Computed values

With N12, we obtain for PdAuCuSn₂(11-20) [P3m1] (8.8 Å thick layer) a density of states within about 0.2 eV of the Fermi level of 0.385 states/eV per atom.
With PBEsol+DMFT, we obtain for the neutral H interstitial in Y₂MnNiO₆ [C2/m] (calculated in a cell of 40 atoms) a largest lasting moment of a d shell in the paramagnet of 2.951 μB and a largest instantaneous moment of a d shell of 3.139 μB.
With r2SCAN+SOC, we obtain for Cu-site Au in ScCuGa₂ [Cmcm] (sublattice concentration 1/8) (remark: doubtful: it includes the strain energy of another functional's geometry) a substitution energy of -0.5 eV.
Calculations on Nb₅Fe [C2/m] with PET-OMat-S (machine-learned potential) yield a volume of 17 Å³ per atom.
With DFT (PBEsol), we obtain for Cd-site Ti in stannite-type Cu₂CdGeTe₄ (sublattice concentration 1/5) (remark: doubtful) a net spin moment of the cell of 0.500 μB and a largest spin moment on one atom of 0.417 μB.
With vdW-DF-cx, we obtain for MoPt₅Cu₄(110) [P4/mmm] (5.8 Å thick layer) a work function of 5.2 eV.
With HISS+SOC, we obtain for the (100) surface of Cu2InAlTe4 [I-4] (9.1 Å film) a theoretical smallest direct gap of 1.897 eV.
Calculations on Hf₂Ni₂Sn(101) [P4₂/mnm] (9.7 Å thick layer) with DFT (PBEsol) yield a surface energy of 1.9 J/m².
With DFT (r2SCAN), we obtain for Y₂IrNi [Fm-3m] a density of states within about 0.2 eV of the Fermi level of 0.532 states/eV per atom and a mean Fermi velocity of 6.192 10⁵ m/s.
With hybrid DFT (HSE06), we obtain for a neutral In-on-Ga antisite (site 1 of 2) in InCu₃Ga₄O₈ [Pmm2] (calculated in a cell of 32 atoms) a theoretical gap between filled and empty levels of 0.000 eV.
Calculations on AgHg₂BSe₄(100) [I-4] (8.6 Å thick layer) with DFT-LDA yield a theoretical smallest direct gap of 0.839 eV.
With vdW-DF3-opt2, we obtain for Y₃NiZn₂Al₃(10-10) [P-62m] (6.0 Å thick layer) (remark: doubtful: it includes the strain energy of another functional's geometry) a surface energy of 1.5 J/m².
Calculations on the (100) surface of Ag4Cu [Cmcm] (4.0 Å film) with hybrid DFT (HSE06) (remark: doubtful) yield a density of states within about 0.2 eV of the Fermi level of 0.379 states/eV per atom.
With r2SCAN+SOC, we obtain for Sc₅Bi(010) [Cmmm] (7.0 Å thick layer) (remark: doubtful: it includes the strain energy of another functional's geometry) a surface energy of 1.5 J/m².
With hybrid DFT (HSE06), we obtain for a neutral Ba vacancy in Ba₃MgY₃Se₈ [R-3m] (calculated in a cell of 30 atoms) a density of states within about 0.4 eV of the Fermi level of 0.000 states/eV per atom.
Calculations on LaY₂AlC [P2/m] with HSEsol yield a density of states within about 0.4 eV of the Fermi level of 0.329 states/eV per atom.
With DFT (r2SCAN), we obtain for Cu substituting for Au in B11 TiAu [P4/nmm] (1 in 16) a substitution energy of 0.7 eV.
With DFT (r2SCAN), we obtain for the (0001) surface of Ba3Sr3Ca [P63/m] (6.9 Å film) a surface energy of 0.4 J/m².
With DFT (r2SCAN), we obtain for W-site Ti in beta-tungsten monoboride [Cmcm] (sublattice concentration 1/14) a density of states within about 0.4 eV of the Fermi level of 0.352 states/eV per atom.
Calculations on a sheet of indium(III) chloride with GW (G₀W₀@PBEsol) yield a theoretical band gap of 6.9 eV.
Calculations on a sheet of WMo₂Se₄Te₂ [Cm] (2L) with HSE06+D3(BJ) yield a theoretical band gap of 1.3 eV.
Calculations on NbAu₄ [I4/mmm] with PET-OMat-S (machine-learned potential) yield an elastic constant C44 of 30.51 GPa, a Poisson's ratio (Hill average) of 0.407, a longitudinal speed of sound in a polycrystal of 3.321 km/s, a transverse speed of sound in a polycrystal of 1.315 km/s and an elastic Debye temperature of 169.5 K.
Calculations on InSbCl₆ [P312] with r2SCAN+D3(BJ) yield a lattice constant a of 6.601 Å and a lattice constant c of 6.031 Å.
Calculations on a neutral P vacancy (site 1 of 2) in barium cadmium pyrophosphate [P-1] (44-atom supercell, referenced to the pure elements) with r2SCAN+D3(BJ) (remark: doubtful: it includes the strain energy of another functional's geometry) yield a defect formation energy of 11.4 eV.
Calculations on a neutral Te vacancy (site 1 of 2) in Y4SnPTe2 [P2/m] (32-atom cell) with r2SCAN+SOC yield a density of states within about 0.4 eV of the Fermi level of 0.383 states/eV per atom.
Calculations on Sc₃ZrO₆ [P2₁/m] with DFT-LDA yield a density of states within about 0.4 eV of the Fermi level of 0.117 states/eV per atom.
Calculations on MgZr₂N(11-20) [R3m] (6.5 Å thick layer) with DFT (r2SCAN) yield a density of states within about 0.2 eV of the Fermi level of 0.807 states/eV per atom.
With r2SCAN+D3(BJ), we obtain for a neutral native Cu interstitial in KCuS [P6₃/mmc] (24-atom supercell, referenced to the pure elements) a defect formation energy of 3.1 eV.
Calculations on Mo-site Bi in wolframite-type nickel molybdate (sublattice concentration 1/8) with hybrid DFT (HSE06) (remark: not the ground state) yield a theoretical widest gap near the Fermi level of 1.964 eV, a theoretical gap between filled and empty levels of 0.000 eV, a net spin moment of the cell of 15 μB and a largest spin moment on one atom of 1.726 μB. As measured, undoped NiMoO4 (P2/c) has a band gap of 1.7 eV (polycrystal, 295 K, optical reflectance edge).
With optB86b-vdW, we obtain for ZrTiN(100) [Pmmn] (9.5 Å thick layer) a density of states within about 0.2 eV of the Fermi level of 0.843 states/eV per atom.
Calculations on NaBeSb(11-20) [P6₃/mmc] (8.3 Å thick layer) with TASK yield an ionization potential of 4.7 eV.
Calculations on Hf₃Rh₂In₃ [P31m] with r2SCAN+SOC yield a density of states within about 0.4 eV of the Fermi level of 0.414 states/eV per atom.